Simulation summary

Experimentally, Li3Fe2(PO4)3 (R-3) has a volume of 11.19 Å³/atom (diffraction). Calculations on Li3Fe2(PO4)3 (P21/c) with r2SCAN+U yield an atomic volume of 11.1 Å3/atom.
With DFT (r2SCAN), we obtain for SiAs₉ (C2/m, no. 12) an E_form of -0.01 eV/atom.
With DFT (r2SCAN), we obtain for AlMn₂YSmGe₂Si (Amm2, no. 38) (remark: 4f moments left out) a largest site-resolved magnetic moment of 3.63 Bohr magnetons, a net magnetization of 0.00 T, an abs((N_↑ − N_↓)/(N_↑ + N_↓)) at EF of 0.00 % and an energy of the lowest non-ferromagnetic order relative to the ferromagnetic state of -40 meV per magnetic atom.
Calculations on the (221) surface of HfZn (Pm-3m) with DFT (r2SCAN) yield a γ_surf of 2.08 J/m².
Calculations on the (201) surface of KBaHgSb (P4/nmm) with DFT (r2SCAN) yield a γ_surf of 0.37 J/m².
Calculations on Cu₄SO₄Te (P1, no. 1) with r2SCAN+rVV10 yield a computed Eg^dir of 0.30 eV.
With hybrid DFT (HSE06), we obtain for Pt₂Rb₉C₄I₅ (C2/m, no. 12) a computed Eg^dir of 1.76 eV.
Calculations on Ru₂LuSb (Fm3̄m, no. 225) with DFT (r2SCAN) yield a shear elastic modulus of 98.8 GPa and an elastic modulus (E) of 252 GPa.
With DFT (r2SCAN), we obtain for SnCrSrAs₂ (P4/nmm, no. 129) a density of 5.21 g/cm3, a ΔE vs. competing phases of 184 meV per atom, an atomisation energy per atom of 3.37 eV/atom and a D(EF) of 0.43 per eV per atom.
With r2SCAN+D4, we obtain for ZrIBr (R3m, no. 160) a magnetic moment per atom of 0.00 μB per atom.
Calculations on ZrSe₄ (P2₁/m, no. 11) with r2SCAN+rVV10 yield a computed Eg^dir of 0.49 eV.
With r2SCAN+U, we obtain for Ti₁₁SrO₂₀ (P1̄, no. 2) (remark: not an altermagnet) a current spin polarization along the optimal direction of 0.00 %, a largest altermagnetic band splitting of 0.00 eV and an average altermagnetic (AM) splitting of opposite-spin bands of 0.000 eV.